Calculated properties

When L21 Pd2HfAl is calculated with r²SCAN (remark: the lattice has imaginary phonons at 295 K in one or more functionals), the length of lattice vector a is 6.386 angstrom. In experiments on it, a = 6.373 Å (polycrystal, powder X-ray diffraction).
When La-doped wurtzite AlN with La on 16.7% of cation sites ((0001) film, biaxial strain ε = -2%, one quasi-random cation arrangement in an Al40La8N48 cell) is calculated with LDA (remark: not checked against measurements), the unit-cell dimension a is 3.160 angstrom and the c is 5.222 angstrom.